First-principles data

| crystal | symmetry | case | method | remark | result | experiment |
|---|---|---|---|---|---|---|
| WIr5 | Amm2 | +2.4% biaxial strain in the (100) plane | BLYP | - | density of states within about 0.2 eV of the Fermi level 0.823 states/eV per atom | - |
| rhombohedral lanthanum chromite | - | -1.5% biaxial strain in the (10-10) plane | CHGNet 0.3.0 (machine-learned potential) | - | volume 12 Å³/atom | unstrained LaCrO3 (R-3c): volume 11.79 Å³/atom (diffraction) |
| hexagonal Mn5Pd | P-62m | - | r²SCAN | - | density of states within about 0.2 eV of the Fermi level 1.318 states/eV per atom; shear modulus (Hill average) 86.85 GPa; Young's modulus (Hill average) 236.8 GPa; elastic constant C11 377.8 GPa; elastic constant C12 281.6 GPa; elastic constant C13 190.6 GPa | - |
| tetragonal YFeZn5 | P4/mmm | - | HSE | not the ground state | net magnetic moment 0.0 μB/atom | - |
| MnFe11Co4Pd2Ni2 | I4mm | - | PET-OMat-S (machine-learned potential) | - | formation energy 0.0 eV/atom | - |
| rhombohedral Mg4Au3Ga | R-3m | - | r²SCAN | - | density of states within about 0.2 eV of the Fermi level 0.269 states/eV per atom | - |
| monoclinic FePd4Pt4 | C2/m | - | GGA-PBEsol | - | density 16.07 g/cm³; mean distance to the nearest neighbour 2.687 Å; lattice constant a 8.665 Å; lattice constant b 3.880 Å; lattice constant c 8.174 Å; β of the conventional cell 108.3 ° | - |
| trigonal TePCl | P3m1 | - | rev-vdW-DF2 | - | hole mass (harmonic mean over directions) 0.759 m_e; shear modulus (Hill average) 22.20 GPa; Young's modulus (Hill average) 55.15 GPa; elastic constant C11 91.39 GPa; elastic constant C12 21.55 GPa | - |